Within r²SCAN, cubic Ca6 Ge1 O2 Si1 [Fm-3m, no. 225] is found to have a computed band gap of 0.2 eV. When Ca6 Ge1 O2 Si1 (alloy, Pnma) is measured, the band gap is 0.84 eV (diffuse reflectance).

hexagonal Nb2RuN (niobium ruthenium nitride) [P-6m2, no. 187] was studied in HSEsol, where its computed band gap equals 0.0 eV.

Within GGA-PBEsol, BaCaMo2O8 [I-4] is found to have a computed band gap of 3.6 eV.

Within HSE, ZnCN2 [R-3m] is found to have a computed band gap of 3.4 eV. Experiment gives ZnCN2 (I-42d) a band gap of 4.32 eV (indirect gap).

Within HSE, rhombohedral Ge1 N2 Zn1 [R-3m, no. 166] (+2% biaxial strain in the (10-10) plane, other dimensions held) is found to have a computed band gap of 1.9 eV. Experimentally, unstrained Ge1 N2 Zn1 (orthorhombic, Pna21) has a band gap of 3.3 eV.

CaRh2GeP [I4mm] was studied in GGA-PBEsol, where its computed band gap equals 0.0 eV.

Within HISS, monoclinic Cr-Au compound CrAu4 [C2/m, no. 12] (+1.5% biaxial strain in the (001) plane) is found to have a computed band gap of 0.0 eV.

Within r²SCAN, orthorhombic Mn2 O1 Se1 [Fdd2, no. 43] is found to have a computed band gap of 1.7 eV.

Within LDA, tetragonal Zr-Au-Ga compound ZrAuGa2 [P4/mmm, no. 123] (at 1.5 GPa) is found to have a computed band gap of 0.0 eV.

orthorhombic Ca2CuO3 (calcium copper oxide) [Immm, no. 71] was studied in PBEsol+DMFT, where its computed band gap equals 1.1 eV. When it is measured, the band gap is 1.7 eV (electron spectroscopy).

Within DD-r2SCANH, cubic As1 Br3 Sr3 [Pm-3m, no. 221] is found to have a computed band gap of 2.9 eV.

Within HSE, Y2ZnSi2 [Immm] is found to have a computed band gap of 0.0 eV.

tetragonal Mg2Zn3O5 (magnesium zinc oxide) [I-4m2, no. 119] (-3% biaxial strain in the (001) plane) was studied in r²SCAN, where its computed band gap equals 1.9 eV. Measurements on Zn0.6Mg0.4O (alloy, wurtzite, P63mc) find an optical gap of 4.35 eV (film, 298 K, direct-gap plot, excitonic edge, barrier layer, optical transmittance).

Ti2AlN [P63/mmc] was studied in HISS, where its computed band gap equals 0.0 eV. When it is measured, the band gap is 0 eV (MAX phase, a metal, no gap).

hexagonal NaO (sodium oxide) [P-62m, no. 189] was studied in r²SCAN, where its computed band gap equals 2.5 eV.

Within HSE, orthorhombic V-W-Al compound VWAl [Cmcm, no. 63] is found to have a computed band gap of 0.0 eV.